Calculated properties

When Mg₄ZnO₅ (I4/m) is calculated with DFT-HSE06, the volume is 9 Å3/atom. We ran DFT-r2SCAN on Cu₂ZnGeSe₂S₂ (Pmn2₁) and found that its volume is 20 Å3/atom. We ran DFT-HSE06 on orthorhombic ZnGeN₂ (Pna2₁) and found that its volume is 11 Å3/atom. Measurements on ZnGeN2 (Pna21) find a volume of 11.40 Å³/atom (diffraction). We ran rev-vdW-DF2 on Ba₃ZnGa (Cmcm) and found that its volume is 38 Å3/atom. We ran DFT-r2SCAN on MgCr₄Se₈ (F4̄3m) and found that its volume is 22 Å3/atom. When Sr₂CaO₃ (Fddd) is calculated with DFT-r2SCAN, the volume is 16 Å3/atom. We ran HSE06+D3 on kesterite Ag₂ZnSiS₄ and found that its volume is 20 Å3/atom. When Ca₂Cu₂HfS₅ (C2/m) is calculated with PBE0, the volume is 20 Å3/atom. We ran DFT-r2SCAN on PbOsO₃ (Fd3̄m) and found that its volume is 14 Å3/atom. When Mg₃V₂O₈ (Cmce) is calculated with DFT-r2SCAN, the volume is 11 Å3/atom. We ran DFT-r2SCAN on Pd₂Si (I4/mmm) and found that its volume is 15 Å3/atom. In the lab, Pd2Si (P-62m) shows a volume of 13.94 Å³/atom (diffraction). We ran DFT-r2SCAN on Tb2MgSe4 (Fd-3m) and found that its volume is 28 Å3/atom. When Lu₂Ir₃Si₅ (Ibam) is calculated with DFT-r2SCAN, the volume is 16 Å3/atom. We ran DFT-r2SCAN on CoNi₄H (P2/m) and found that its volume is 9 Å3/atom. When Zr4Tc (I4/m) is calculated with DFT-r2SCAN, the volume is 21 Å3/atom. We ran r²SCANh on Sr₂SiS₄ (P2₁) and found that its volume is 25 Å3/atom. We ran DFT-r2SCAN on Mg₂CdO₃ (P3̄m1) and found that its volume is 10 Å3/atom. When Ca₂NH (Fd3̄m) is calculated with DFT-r2SCAN, the volume is 16 Å3/atom. When it is measured, the volume is 16.28 Å³/atom (293 K, diffraction). When Mg2Ge3O8 (C2/m) is calculated with DFT-r2SCAN, the volume is 10 Å3/atom. We ran DFT-HSE06 on MgZn₄O₅ (Cm) and found that its volume is 12 Å3/atom. When CaY2S4 (Pnma) is calculated with r²SCAN+rVV10, the volume is 23 Å3/atom. We ran DFT-HSE06 on Mg₂SeS (P4̄m2) and found that its volume is 24 Å3/atom. When SrMgGe (Pnma) is calculated with DFT-r2SCAN, the volume is 26 Å3/atom. We ran DFT-r2SCAN on EuGd₃S₄ (Pmmm) and found that its volume is 22 Å3/atom.